Computed values

Cs2KMoF6 [Fm-3m], neutral F vacancy, 30-atom cell, from the pure elements by DFT-PBEsol => defect formation energy 5.55 eV
SnAuAg [F-43m], (110) surface, 6.8 Å film by DFT-r2SCAN => mean NN distance 2.746 Å, vertical distance between the film's topmost and bottommost nuclei 4.794 Å, shortest interatomic distance 2.691 Å
Zr2C [P-3m1] by TM => N(E) within ~0.4 eV of E_F 0.805 states/eV per atom
Al3NP2 [P3m1], neutral antisite P on the Al sublattice (site 2 of 6), 36-atom cell, from the pure elements by MACE-MPA-0 (machine-learned potential) => defect formation energy 1.90 eV
SnPbS2, (10-10) surface slab, about 8 Å thick ({211} on the underlying cubic axes) by DFT (LDA) => theoretical electronic band gap 0.31 eV
ZrCuNaTe3 [Pnma], (100) surface, 14.7 Å film by HISS => E_vac − E_VBM 4.11 eV
GaSiO3 [P-31m] by DFT (LDA) => m_e* 0.40 m_0
Zr3ScY2N6 [C2/m], neutral antisite Zr on the Y sublattice, 36-atom cell, from the pure elements by r2SCAN+D3(BJ) => defect formation energy 0.14 eV
In4ZrSc5 [P4/mmm], neutral antisite In on the Zr sublattice, 40-atom cell by r2SCAN+D3(BJ) => N(E) within ~0.4 eV of E_F 0.808 states/eV per atom
Sn3Si13 [Cm] by optB88-vdW => theoretical largest spacing between adjacent energy levels near the Fermi level 0.437 eV, theoretical HOMO-LUMO gap 0.437 eV
InZnAgSe3 [Cm], Tl dopant on an In site, 1 in 6 by DFT-r2SCAN => substitution energy 1.16 eV
Rh2Mg2Sr [P4/mbm] by PET-MAD-S 1.6 (machine-learned potential) => elastic stiffness constant C44 23.69 GPa, Voigt-Reuss-Hill Poisson ratio ν_VRH 0.312, v_L (polycrystal) 4.332 km/s, polycrystalline transverse sound velocity 2.266 km/s, Debye temperature Θ_D from the average sound velocity 283.3 K
AlGaIn6P8 [R3m], neutral P vacancy (site 4 of 8), 48-atom cell by DFT (LDA) (remark: doubtful) => net μ_spin per cell 0.496 μB, highest spin magnetic moment among all atomic sites 0.132 μB
Pd3Mg2Sb [P-3m1], neutral antisite Pd on the Mg sublattice (site 1 of 3), 36-atom cell, from the pure elements by LAK (remark: doubtful: it includes the strain energy of another functional's geometry) => defect formation energy 0.83 eV
TiRbSe2 [C2/c], (001) surface, 8.3 Å film by HSE03 => EA 3.58 eV
YHf2N3 [P-3m1], (11-20) surface, 6.5 Å film by DFT-PBEsol => workfunction 3.13 eV
Zr3Sn2Se8 [C2/m], (110) surface, 13.3 Å film by DFT-r2SCAN => E_vac − E_VBM 5.39 eV
CuNiCoSi [F-43m], Au dopant on a Co site, 1 in 8 by DFT-HSE06 (remark: doubtful: it includes the strain energy of another functional's geometry) => substitution energy 0.79 eV
InKTe2 [I4/mcm], (100) surface, 8.6 Å film by DFT-r2SCAN => specific surface energy 0.19 J m⁻²
AlTaN2 [P3m1], (11-20) surface, 4.7 Å film by HSEsol (remark: doubtful) => EA 2.93 eV
SiO2 [C2/m] by B3PW91 => theoretical largest spacing between adjacent energy levels near the Fermi level 7.977 eV, theoretical HOMO-LUMO gap 7.977 eV; vs measured: SiO2 (phase not stated): band gap = 9.0 eV (indirect)
Fr2Se [Fm-3m], (110) surface, 11.9 Å film by DFT-PBEsol => EA 1.85 eV
Ga2MnS2Se2 [P1] by HISS => theoretical largest spacing between adjacent energy levels near the Fermi level 3.271 eV, theoretical HOMO-LUMO gap 3.271 eV, highest spin magnetic moment among all atomic sites 4.535 μB
Sr2Au2Al [Fdd2], (100) surface, 8.1 Å film by HSEsol (remark: doubtful: it includes the strain energy of another functional's geometry) => specific surface energy 0.75 J m⁻²
Tl2AgPdCl6 [Fm-3m], neutral Tl vacancy, 40-atom cell by DFT-r2SCAN => N(E) within ~0.4 eV of E_F 0.242 states/eV per atom
HfIn2, (001) film, about 13 Å thick, with Al for the outermost In by DFT-r2SCAN => workfunction 4.02 eV
ScCuS2 [P3m1] by r2SCAN+D3(BJ)-ATM => average volume per atom 17.9 Å³ per atom; vs measured: volume = 18.40 Å³/atom (diffraction)
AlAg2 [P4/nmm], (100) surface, 4.3 Å film by DFT-HSE06 (remark: doubtful) => N(E) within ~0.2 eV of E_F 0.261 states/eV per atom
MnTa2 [I4/mmm], (001) surface, 4.8 Å film by DFT-r2SCAN => workfunction 3.95 eV
NbRu2RhAl2 [P4mm] by BEEF-vdW => N(E) within ~0.4 eV of E_F 0.535 states/eV per atom
Zr3Ta4C7 [P1], neutral Ta vacancy (site 3 of 4), 42-atom cell by DFT-r2SCAN => mean outward displacement of first-shell atoms from the defect site 0.087 Å, maximum host-atom displacement 0.110 Å
Sc2Ni4GaGe3 [P-4m2], Sn substituting for Ga, 1 in 4 by rev-vdW-DF2 (remark: doubtful: it includes the strain energy of another functional's geometry) => substitution energy 1.23 eV